According to PBEsol, BaSrIn2I6 [R3] has a volume of 47.0 Å³/atom.

According to HSE06, Ca3N2 (calcium nitride) [C2/m] has a volume of 17.2 Å³/atom.

At the HSE06 level, PbF3 [Fm-3m] shows a volume of 22.9 Å³/atom.

According to PBEsol, Ca3V2O8 (calcium orthovanadate) [C2/m] has a volume of 12.8 Å³/atom.

According to PBEsol, Co2PtPd [P4/nmm] has a volume of 12.8 Å³/atom.

According to r²SCAN, Ba2MgSn6 [P-3m1] has a volume of 30.4 Å³/atom.

At the HSE06 level, CoNiInSb [Pmma] (remark: doubtful) shows a volume of 17.6 Å³/atom.

According to PBEsol, Au4In3Sb [Pmm2] has a volume of 20.9 Å³/atom.

According to r²SCAN, Mo2AsS2 [P2_1/m] has a volume of 17.3 Å³/atom.

At the SevenNet-0 (machine-learned potential) level, CaCu2O3 [Pmmn] shows a volume of 12.7 Å³/atom.

According to r²SCAN, BaPdSeS [P2_1/m] has a volume of 27.2 Å³/atom.

At the LAK level, ordered Hf0.25Zr0.75O2 [I-42m] shows a volume of 11.6 Å³/atom.

According to MACE-MPA-0 (machine-learned potential), Hf3NbCN2 [Imm2] has a volume of 13.2 Å³/atom.

According to MACE-MPA-0 (machine-learned potential), Fe4Ni3Pt [I4/mmm] has a volume of 12.1 Å³/atom.

According to r²SCAN, LiCdBO3 (lithium cadmium borate) [P-1] has a volume of 10.9 Å³/atom. Experimentally, it has a volume of 10.99 Å³/atom (diffraction).

At the PBEsol level, Ca8Y [I4/mmm] shows a volume of 39.3 Å³/atom.

According to PBEsol, Pd3Au2In2Sn [R3m] has a volume of 18.7 Å³/atom.

According to HSE06, Sc4BiTe3 [Cmmm] has a volume of 25.5 Å³/atom.

According to MACE-MPA-0 (machine-learned potential), Cu2Al3 [Fmmm] has a volume of 14.1 Å³/atom.

At the PBEsol level, AgAlSTe [Cc] shows a volume of 24.9 Å³/atom.

According to PBEsol, ScHf3Pt2 [Pmc21] has a volume of 19.8 Å³/atom.

According to PET-OMat-S (machine-learned potential), MgNi5AsP [C2/c] has a volume of 13.0 Å³/atom.

At the MACE-MPA-0 (machine-learned potential) level, IrPtNi2Al4 [I4mm] shows a volume of 13.3 Å³/atom.

At the PET-OMat-S (machine-learned potential) level, CaLa2Au6 [P6/mmm] shows a volume of 24.3 Å³/atom.